{"compound": "SnWS4", "space_group": "P2/m", "system": "at 2 GPa", "method": "rev-vdW-DF2", "longest distance from S to its first shell of neighbours [Å]": 2.640, "change in volume [%]": -4.774}
{"compound": "ordered NiGe0.5Si0.5", "space_group": "Pmn21", "system": "+1.5% axial strain in the [100] direction", "method": "PBE", "longest distance from Si to its first shell of neighbours [Å]": 2.438, "mean transverse strain [%]": -0.585}
{"compound": "ordered Sc0.4Ga0.4Al0.2N", "space_group": "C2/m", "system": "using the Sc2In2AlN5 cell parameters", "method": "r2SCAN", "mean distance to the nearest neighbour [Å]": 2.116, "mean distance from the Ga site to its 6 nearest neighbours [Å]": 2.251}
{"compound": "high quartz (SiO2)", "system": "(10-10) biaxial strain, ε = -1%", "method": "non-SCC DFTB (tight binding)", "energy relative to the unstrained cell [meV/atom]": 1.761, "mean in-plane stress, positive in tension [GPa]": -2.179}
{"compound": "Sn2V4C3Ge3", "space_group": "P3m1", "system": "using the Sn2Si4C3Ge3 cell parameters", "method": "rev-vdW-DF2", "mean distance to the nearest neighbour [Å]": 2.216, "mean distance from the V site to its first shell of neighbours [Å]": 2.271}
{"compound": "NaAg4Br5", "space_group": "C2/m", "method": "PBE", "calculated band gap [eV]": 1.08}
{"compound": "MgSiN2", "space_group": "P3m1", "system": "at p = 12 GPa", "measured": "MgSiN2 (Pna21): smallest direct gap = 6.35 eV (film, optical transmittance)", "method": "PW91", "calculated smallest direct gap [eV]": 1.790}
{"compound": "InAsO4", "space_group": "P3121", "system": "+0.8% biaxial strain in the (0001) plane", "method": "HSE06@PBE", "calculated smallest direct gap [eV]": 4.296}
{"compound": "PdNi2", "space_group": "Immm", "system": "-0.75% axial strain in the [001] direction", "method": "WC", "net moment [μB/atom]": 0.59}
{"compound": "HfSnPtSe6", "space_group": "P3m1", "method": "LDA", "energy of formation [eV/atom]": -0.68}
{"compound": "Gd3Ni4Si4", "space_group": "Immm", "method": "PBE+U", "net moment [μB/atom]": 1.98}
{"compound": "Ba2TaSnO6", "space_group": "P4/mmm", "method": "SevenNet-l3i5 (machine-learned potential)", "remark": "without LO-TO splitting", "top optical phonon [cm-1]": 519}
{"compound": "LiCo2", "space_group": "P63/mmc", "system": "FM state", "method": "LDA", "remark": "doubtful: it includes the strain energy of another functional's geometry", "energy of formation [eV/atom]": 0.20}
{"compound": "AgAuReCl6", "space_group": "R3", "method": "rev-vdW-DF2", "largest spin moment on one atom [μB]": 2.215}
{"compound": "VPt2Te6", "system": "2D form", "method": "MACE-MPA-0 (machine-learned potential)", "energy of formation [eV/atom]": -0.34}
{"compound": "B1 ScS", "method": "MACE-MPA-0 (machine-learned potential)", "shear modulus (Hill average) [GPa]": 62.18, "Young's modulus (Hill average) [GPa]": 155.8, "elastic constant C11 [GPa]": 262.7, "elastic constant C12 [GPa]": 26.53, "elastic constant C44 [GPa]": 39.27, "Poisson's ratio (Hill average)": 0.253}
{"compound": "Ge2Bi2S5", "space_group": "Cm", "method": "PET-MAD-S 1.6 (machine-learned potential)", "lowest optical phonon at the zone centre (negative if imaginary) [cm⁻¹]": -130.9}
{"compound": "ordered Zr0.5Ti0.5N", "space_group": "C2/m", "method": "PET-OMat-S (machine-learned potential)", "volume [Å³/atom]": 10.9}
{"compound": "Li2NiW2O8", "space_group": "P-1", "method": "PBEsol", "net moment [μB/atom]": 0.15}
{"compound": "Lu6AuHg", "space_group": "Pm-3", "method": "PET-MAD-S 1.6 (machine-learned potential)", "lowest optical phonon at the zone centre (negative if imaginary) [cm⁻¹]": 22.29}
{"compound": "LaIr3Si2", "space_group": "P6/mmm", "method": "PBEsol", "density [g/cm³]": 12.88, "mean distance to the nearest neighbour [Å]": 2.575, "lattice constant a [Å]": 5.595, "lattice constant c [Å]": 3.669, "mean distance from the Ir site to its 4 nearest neighbours [Å]": 2.444}
{"compound": "inverse Heusler Mn2CoSi", "space_group": "F-43m", "method": "PBEsol", "density of states within about 0.2 eV of the Fermi level [states/eV per atom]": 0.760, "mean Fermi velocity [10⁵ m/s]": 1.400, "spin polarisation near the Fermi level [%]": 97.54, "largest spin moment on one atom [μB]": 2.435}
{"compound": "Hf2ZrSiO8", "space_group": "Amm2", "method": "PBE", "energy of formation [eV/atom]": -3.07}
{"compound": "SnMnO3", "space_group": "R-3", "system": "using the CoMnO3 cell parameters", "method": "PBEsol", "density of states within about 0.2 eV of the Fermi level [states/eV per atom]": 0.558, "spin polarisation near the Fermi level [%]": -94.52, "largest spin moment on one atom [μB]": 1.854}
{"compound": "La2PbS4", "space_group": "I-42d", "method": "PET-MAD-S 1.6+D3(BJ) (machine-learned potential)", "volume [Å³/atom]": 24.0}
{"compound": "gamma-Si3N4", "system": "(001) biaxial strain, ε = +2.4%", "method": "PET-OMat-S+D3(BJ) (machine-learned potential)", "energy relative to the unstrained cell [meV/atom]": 16.91, "mean in-plane stress, positive in tension [GPa]": 12.99}
{"compound": "HfTi2VO8", "space_group": "P-4m2", "system": "+2.4% biaxial strain in the (001) plane", "method": "PBEsol", "lattice constant a [Å]": 3.902, "lattice constant c [Å]": 9.403, "density [g/cm³]": 5.256, "mean distance to the nearest neighbour [Å]": 1.951, "shortest distance from V to its first shell of neighbours [Å]": 1.895, "longest distance from V to its first shell of neighbours [Å]": 1.968}
{"compound": "CaCu5-type LaNi5", "measured": "volume = 14.46 Å³/atom (diffraction)", "method": "PET-OMat-S (machine-learned potential)", "volume [Å³/atom]": 14.2}
{"compound": "LuNi4Sn", "space_group": "F-43m", "system": "(001) biaxial strain, ε = -1%", "method": "PBEsol", "calculated band gap [eV]": 0.00}
{"compound": "GeSn2N4", "space_group": "P21/m", "system": "shear strain of +1.8% between the [100] and [010] directions", "method": "r2SCANh", "calculated smallest direct gap [eV]": 1.700}
{"compound": "ordered Ba0.5Sr0.5HfO3", "space_group": "P4/mmm", "method": "PET-OMat-S (machine-learned potential)", "volume [Å³/atom]": 14.5}
{"compound": "HfCo4Al8", "space_group": "I4/mmm", "system": "(110) biaxial strain, ε = +4.5%", "method": "PBEsol", "lattice constant a [Å]": 8.430, "lattice constant c [Å]": 5.234, "density [g/cm³]": 5.639, "mean distance to the nearest neighbour [Å]": 2.517, "shortest distance from Hf to its first shell of neighbours [Å]": 2.811, "longest distance from Hf to its first shell of neighbours [Å]": 3.349}